HSE06 gives InAl2AsSb2 (space group P3m1) (on the lattice of InGa2AsSb2) a computed E_g^dir of 0.422 eV.
r2SCAN predicts that monoclinic Cs2Te5 (space group C2/m, No. 12) (on the lattice of Rb2Te5) (remark: without LO-TO splitting) has a highest-frequency Γ mode without LO–TO splitting of 169 cm^-1.
PBEsol on HSE06 bands+SOC predicts that alpha-silver gallate (space group R-3m, No. 166) has an isotropically averaged electron mobility μ_e at 300 K of 253.9 cm²/(V s), an in-plane (basal) electron mobility at 300 K of 196.1 cm²/(V s), a μ_n (∥ c, T = 300 K) of 369.3 cm²/(V s), an isotropically averaged hole mobility (T = 300 K) of 26.99 cm²/(V s), a hole mobility within the (001) plane at 300 K of 27.48 cm²/(V s) and an out-of-plane (c-axis) hole mobility at 300 K of 26.01 cm²/(V s).
r2SCAN predicts that orthorhombic Au2RbCsO4 (space group Amm2, No. 38) (at 2 GPa) (remark: without LO-TO splitting) has a highest-frequency Γ mode without LO–TO splitting of 617 cm^-1.
HSE12s gives orthorhombic Ba2Br5 (space group Ibam, No. 72) (-2.25% biaxial strain in the (001) plane, other dimensions held) a density of electronic states g(E) within roughly 0.4 eV on either side of the Fermi level of 0.174 states/eV per atom, a strain energy E_s of 6.484 meV atom⁻¹ and a half-trace of the in-plane stress tensor (compression negative) of -1.494 GPa.
PBEsol gives wurtzite BP (space group P63mc) (-1% biaxial strain in the (0001) plane) a volume per atom of 11.3 Å^3/atom. In the lab, unstrained BP (F-43m) shows a volume of 11.68 Å³/atom (diffraction).
HSE06 gives tetragonal AlZn3Pd4 (space group I4/mmm, No. 139) a volume per atom of 14.2 Å^3/atom.
r2SCAN+rVV10 predicts that Zr6CB5 (space group P4/mmm) has a formation enthalpy of -0.55 eV atom⁻¹.
vdW-DF3-opt1 predicts that trigonal CdMg2O3 (space group P-3m1, No. 164) (at 2 GPa) has a volume per atom of 10.4 Å^3/atom.
LDA gives HfSnO (space group P3m1) a volume per atom of 19.6 Å^3/atom.
PBEsol predicts that orthorhombic GeSi2 (space group Imma, No. 74) has a computed energy gap of 0.37 eV.
DD-PBE0 predicts that tetragonal TlAlF4 (thallium tetrafluoroaluminate) (space group P4/mmm, No. 123) has a computed energy gap of 7.18 eV.
HSE06 predicts that D022 vanadium trialuminide (space group I4/mmm, No. 139) (-0.8% uniaxial strain along [100]) has a volume per atom of 14.3 Å^3/atom.
r2SCAN gives BaNa2Y (space group P4/mmm) a formation enthalpy of 0.29 eV atom⁻¹.
r2SCAN-L gives triclinic Bi2InTe (space group P-1, No. 2) a density of electronic states g(E) within roughly 0.4 eV on either side of the Fermi level of 0.283 states/eV per atom.
PET-OMAD-S (machine-learned potential) gives hexagonal BaAgAs (space group P-6m2, No. 187) an elastic stiffness constant C44 of 20.07 GPa, an isotropic Poisson ratio (VRH) of 0.270, a v_L (polycrystal) of 3.592 km/s, a polycrystalline transverse sound velocity of 2.018 km/s and a Debye temperature from elastic constants of 222.6 K.
PBEsol gives BeZn4Se5 (space group I-4) a formation enthalpy of -0.69 eV atom⁻¹.
PBEsol predicts that orthorhombic LaSeO (space group Cmce, No. 64) has a highest Γ-point phonon frequency of the simulation cell of 478.6 cm^-1.
r2SCAN predicts that TiRuIrPt (space group Pmmm) has a length of lattice vector a of 3.839 Å, a b of 3.849 Å, a c of 3.887 Å, a D_calc of 15.50 g/cm³ and a mean nearest-neighbor separation of 2.718 Å.
TPSS predicts that hexagonal Al3Pd2Y (space group P6/mmm, No. 191) has a computed energy gap of 0.00 eV.
PBEsol predicts that orthorhombic BiFr4AsN4 (space group Fmm2, No. 42) has a volume per atom of 34.4 Å^3/atom.
HSE06 gives tetragonal Zn2CuPd (space group P4/mmm, No. 123) a density of electronic states g(E) within roughly 0.2 eV on either side of the Fermi level of 0.269 states/eV per atom and an average v_F of 10.06 10⁵ m/s.
LDA (VWN) gives tetragonal InY3 (space group P4/mmm, No. 123) a computed energy gap of 0.00 eV.
PBEsol predicts that orthorhombic AlLuMgO4 (space group Imma, No. 74) (+1% uniaxial strain along [010]) has a volume per atom of 11.6 Å^3/atom.